{"compound": "double perovskite caesium silver indium bromide", "system": "neutral missing indium atom, relative to the pure elements, supercell of 40 atoms", "method": "LDA", "remark": "doubtful: it includes the strain energy of another functional's geometry", "E_form [eV]": 3.63}
{"compound": "N3NbTa2 (10-10) surface", "space_group": "P-62c, #190", "system": "film thickness 13.5 Å", "method": "r²SCAN", "E_vac − E_F [eV]": 4.52}
{"compound": "MoS3TeW", "space_group": "P3m1, #156", "system": "bismuth substitutional on tellurium, 1-in-4 replacement", "method": "PBE+D3(BJ)", "ΔE_sub [eV]": 1.17}
{"compound": "Al3GaSc2Si4Ta2", "space_group": "C2, #5", "method": "PBE", "density ρ [g/cm³]": 5.956, "mean NN distance [Å]": 2.678, "a-axis lattice constant [Å]": 9.113, "lattice parameter b [Å]": 8.619, "length of lattice vector c [Å]": 5.076, "cell angle beta (conventional cell) [°]": 91.30}
{"compound": "GeSi3Ti2 (1 0 0) surface", "space_group": "C2, #5", "system": "film thickness 6.3 Å", "method": "LDA", "remark": "doubtful: it includes the strain energy of another functional's geometry", "surface energy γ [J m⁻²]": 2.06}
{"compound": "BiS4SbSn", "space_group": "R3m, #160", "system": "nanosheet, 1 layer thick", "method": "rev-vdW-DF2", "remark": "doubtful: it includes the strain energy of another functional's geometry", "cleavage energy E_cl [J m⁻²]": 0.30}
{"compound": "β-gallium monoselenide", "space_group": "P6_3/mmc, #194", "system": "nanosheet, 2-layer", "method": "rev-vdW-DF2", "VBM depth below vacuum [eV]": 5.69, "experiment": "GaSe (P-6m2): ionisation energy 5.4 eV (ultraviolet photoemission in ultrahigh vacuum)"}
{"compound": "MgSn5O6", "space_group": "Pmm2", "method": "SevenNet-l3i5+D3(BJ) (machine-learned potential)", "Hill-averaged shear modulus G_H [GPa]": 21.40, "modulus of elasticity (Hill average) [GPa]": 53.69, "Poisson's ratio (Hill)": 0.254}
{"compound": "AlIn2GaTe2Se2", "space_group": "C2", "method": "PBEsol", "enthalpy of formation [eV/atom]": -0.24}
{"compound": "ScZnInO4", "space_group": "R3m", "system": "(11-20) surface, 8.5 Å film", "method": "PBEsol", "mean NN distance [Å]": 1.991, "separation of the film's two opposite outermost atomic planes [Å]": 6.986, "separation of the closest pair of atoms [Å]": 1.883}
{"compound": "AlGaP2 (11-20) surface", "space_group": "R3m, #160", "system": "film thickness 7.7 Å", "method": "PBEsol", "mean NN distance [Å]": 2.332, "separation of the film's two opposite outermost atomic planes [Å]": 6.239, "separation of the closest pair of atoms [Å]": 2.318}
{"compound": "SnSi11", "space_group": "Cm", "method": "r²SCAN", "a-axis lattice constant [Å]": 20.33, "lattice parameter b [Å]": 3.909, "length of lattice vector c [Å]": 6.780, "cell angle beta (conventional cell) [°]": 109.4}
{"compound": "sodium sulfhydrate (0 0 1) surface", "space_group": "P2_1/m, #11", "system": "film thickness 11.6 Å", "method": "r²SCAN+D4", "CBM depth below vacuum [eV]": 1.50}
{"compound": "MoNb2O8W", "space_group": "Pmmm, #47", "system": "arsenic substitutional on oxygen (next to 1 Nb and 2 W), 12.5% As doping", "method": "PBEsol", "a-axis lattice constant [Å]": 2.798, "lattice parameter b [Å]": 6.876, "length of lattice vector c [Å]": 8.208, "⟨d_NN⟩ (dopant site, 3-fold coordination) [Å]": 2.558, "volume change per atom [%]": 16.47}
{"compound": "GePdPt", "space_group": "Pm, #6", "method": "vdW-DF-C09", "atomic volume [A^3/atom]": 15.3}
{"compound": "Al2GaO6Ti", "space_group": "R3, #146", "method": "r²SCAN", "max. atomic spin moment m_s [μB]": 0.900}